DFT (r2SCAN) gives InB5Al2N8 in I-4m2 an a-axis length of 5.625 angstrom and a cell parameter along the c axis of 8.265 angstrom.
HSE06@PBE gives the (11-20) surface of InGaN2 in P3m1 (d_slab = 5.0 Å) a theoretical direct gap Eg,dir of 1.665 eV. When In0.5Ga0.5N (alloy, wurtzite, P63mc) is measured, the band gap is 1.75 eV (film, 295 K, optical absorption).